First-principles data

We ran r2SCAN on Na3CrH6 (No. 12) ((001) biaxial strain, ε = -1.5%) and found that its optical absorption threshold at 10 per micron is 4.268 eV, its R(589 nm) is 9.803 %, its real refractive index (589 nm) is 1.912, its extinction coefficient κ (λ = 589 nm) is 0.000, its real refractive index (193 nm) is 1.654 and its extinction coefficient κ (λ = 193 nm) is 0.971.

We ran PBEsol on ScHfBi (No. 129) and found that its E_form is -0.46 eV atom⁻¹.

When Zn2HgTe3 (No. 1) is calculated with HSE06, the calculated band gap Eg is 0.67 eV.

When Fe5Co3NiPd (No. 8) is calculated with PBEsol, the unit-cell parameter a is 11.79 Å, the lattice constant b is 4.041 Å, the c is 4.965 Å, the crystal density is 8.995 g/cc, the mean nearest-neighbour distance is 2.390 Å and the lattice angle β of the conventional cell is 104.2 deg.

When MgSc2Se2S2 (No. 5) is calculated with LDA, the effective mass of electrons is 1.16 m₀.

When Sn2Pb5Si (No. 25) is calculated with MGGAC, the DOS within ~0.2 eV of EF is 0.168 states/eV per atom.

We ran r2SCAN+D3(BJ)-ATM+SOC on Cd4Sb2S (No. 139) and found that its DOS within ~0.2 eV of EF is 0.323 states/eV per atom.

When C6H11AuCl2S3 (No. 19) (uniaxial strain ∥ [001]: +1%) is calculated with HSE06+D3, the effective mass of electrons is 2.24 m₀.

When ordered EuS0.5Te0.5 (No. 123) is calculated with PBEsol, the DOS within ~0.2 eV of EF is 2.108 states/eV per atom, the average electron speed at the Fermi level is 0.581 10⁵ m/s, the spin polarization ratio near the Fermi energy is 94.66 % and the highest spin magnetic moment among all atomic sites is 6.582 Bohr magnetons.

When TiCo2CuAlGa (Pmm2) (Pmm2 order with 50% unlike pairs) is calculated with PBEsol, the E_form is -0.39 eV atom⁻¹.

When Ca2BiSbO6 (No. 12) is calculated with PBEsol, the effective mass of electrons is 0.57 m₀.

We ran LDA on Fe2Rh3Ge (No. 164) and found that its DOS within ~0.4 eV of EF is 1.042 states/eV per atom, its spin polarization ratio near the Fermi energy is -53.27 % and its highest spin magnetic moment among all atomic sites is 2.876 Bohr magnetons.

When LuAgCuAl (No. 216) is calculated with PET-OMat-S (machine-learned potential), the E_form is -0.32 eV atom⁻¹.

When BaLiSi (No. 194) is calculated with MACE-MPA-0 (machine-learned potential), the E_form is -0.20 eV atom⁻¹.

When Sc6RuTe2 (P-62m) (-0.75% uniaxial strain along [1-100]) is calculated with r2SCAN, the mean atomic volume is 22.3 Å3/atom.

When Fe3Co4Mn3 (No. 156) is calculated with optB86b-vdW, the DOS within ~0.2 eV of EF is 1.610 states/eV per atom, the spin polarization ratio near the Fermi energy is -39.51 % and the highest spin magnetic moment among all atomic sites is 3.036 Bohr magnetons.

We ran r2SCAN on La4SiSbSe2 (No. 74) and found that its mean atomic volume is 30.7 Å3/atom.

We ran PET-OMat-S (machine-learned potential) on TiNbRu3Al3 (Pmm2) and found that its mean atomic volume is 15.0 Å3/atom.

When BaSrGeS4 (P21/m) (-2.4% uniaxial strain along [100]) is calculated with HSE06, the first-shell S bond distance (max.) is 2.204 Å and the strain averaged over the two transverse directions is 0.669 %.

When YScTl2Se4 (P2/m) is calculated with HSE06, the calculated band gap Eg is 1.29 eV.

When Ta3Si (I-4) is calculated with PET-MAD-S 1.6 (machine-learned potential), the polycrystalline shear modulus in the Voigt-Reuss-Hill approximation is 79.19 GPa, the Hill-averaged Young's modulus is 206.5 GPa, the elastic constant C11 is 256.5 GPa, the elastic constant C12 is 150.2 GPa, the elastic constant C13 is 111.9 GPa and the elastic constant C33 is 317.4 GPa.

When Ga2Al3AsSb4 (Cm) (-2% uniaxial strain along [010]) is calculated with HSE06, the mean atomic volume is 27.6 Å3/atom.

We ran SevenNet-l3i5+D3(BJ) (machine-learned potential) on delafossite copper indium oxide (No. 166) and found that its mean atomic volume is 13.8 Å3/atom. As measured, it has a volume of 13.60 Å³/atom (diffraction).

When IrB2 (Pmmn) is calculated with PBEsol, the lowest zone-center optical phonon frequency (negative if imaginary) is 63.53 cm⁻¹.